Calculated properties

Within MACE-MPA-0 (machine-learned potential), CNNbTi (No. 25) is found to have a polycrystalline shear modulus in the Voigt-Reuss-Hill approximation of 87.37 GPa, a Young's modulus E in the Hill approximation of 237.0 GPa, a Voigt-Reuss-Hill Poisson ratio ν_VRH of 0.356, a longitudinal wave speed cL in a polycrystal of 7.834 km/s, a transverse sound velocity vt of the polycrystalline aggregate of 3.703 km/s and an elastic Debye temperature θD of 560.1 K. As measured, CNNbTi (alloy, Fm-3m) has a Young's modulus of 460 GPa (sound velocity) and a Poisson's ratio of 0.22 (sound velocity).